We ran DFT (PBE) on HfZrN2 (space group P-6m2, hexagonal) (+0.5% uniaxial deformation along [1-100]) and found that its electronic density of states near the Fermi level (within about 0.2 eV) is 0.268 states/eV per atom, its strain energy is 0.353 meV atom⁻¹ and its σ (uniaxial, tension positive) is 2.131 GPa.

We ran GFN1-xTB (tight binding) on BN (space group Fmm2) (-2% uniaxial strain along [001]) (remark: without LO-TO splitting) and found that its highest Γ-point phonon frequency is 1312 cm^-1. In experiments on unstrained BN (hexagonal layered (h-BN), P63/mmc), the highest zone-centre phonon is 1365 cm⁻¹ (powder, Raman spectroscopy).

We ran r2SCAN+rVV10 on WTi3 (space group R-3m) (remark: doubtful: it includes the strain energy of another functional's geometry) and found that its formation energy from the elements is 0.07 eV per atom.

We ran optB88-vdW on alpha-aluminum fluoride (space group R-3c, rhombohedral) (with the lattice vectors of GaF3) and found that its bulk modulus B is 23 GPa. When unstrained AlF3 (R-3c) is measured, the bulk modulus is 53.06 GPa (powder, 295 K, diamond-anvil X-ray diffraction).

When HfNbSi2 (space group Immm, orthorhombic) is calculated with r2SCAN meta-GGA, the theoretical VBM–CBM gap is 0.00 eV.

We ran PBE+D3(BJ) on B4N3As (space group Imm2, orthorhombic) and found that its volume is 10.8 A^3/atom.

We ran RPBE on an isolated sheet of SbNbSe4 (biaxial in-plane strain ε = +1.5%) and found that its electronic density of states near the Fermi level (within about 0.2 eV) is 0.206 states/eV per atom.

We ran DFT (PBEsol) on Ge5C3 (space group P-43m) and found that its formation energy from the elements is 0.59 eV per atom.

When Al2Cu (space group P4/mmm, tetragonal) is calculated with DFT-LDA, the electronic density of states near the Fermi level (within about 0.2 eV) is 0.290 states/eV per atom and the structural energy difference relative to the Fm-3m form is 157.3 meV atom⁻¹.

We ran DFT (PBEsol) on yttrium oxyselenide (space group I4/mmm, tetragonal) and found that its theoretical VBM–CBM gap is 2.12 eV.

When GeBi2Sb2Te7 (space group P-3m1, trigonal) (biaxially strained by +1% in the (0001) plane) is calculated with rev-vdW-DF2, the volume is 32.7 A^3/atom.

We ran DFT-LDA on rutile-type zirconia (space group P42/mnm, tetragonal) (remark: doubtful: it includes the strain energy of another functional's geometry) and found that its structural energy difference relative to the Pca21 form is 80.27 meV atom⁻¹.

When an isolated sheet of Hf2Pt2Se3S5 is calculated with DFT (PBEsol), the CBM effective mass is 0.65 mₑ.

When MgZnO2 (space group R-3m, rhombohedral) is calculated with revPBE, the theoretical VBM–CBM gap is 2.59 eV. Measurements on MgZnO2 (alloy, P63mc) find a band gap of 4.5 eV (film).

We ran HSE03 on Cs4TiGeCl12 (space group R-3m, rhombohedral) and found that its theoretical VBM–CBM gap is 3.39 eV.

We ran DFT (PBEsol) on alpha-quartz silica (space group P3121, trigonal) (under biaxial strain of -3% in the (0001) plane, other dimensions fixed) and found that its ⟨d_NN⟩ is 1.619 Å, its shortest center-to-vertex distance in the O coordination polyhedron is 1.619 Å and its distance from oxygen to the furthest atom in its first coordination sphere is 1.625 Å.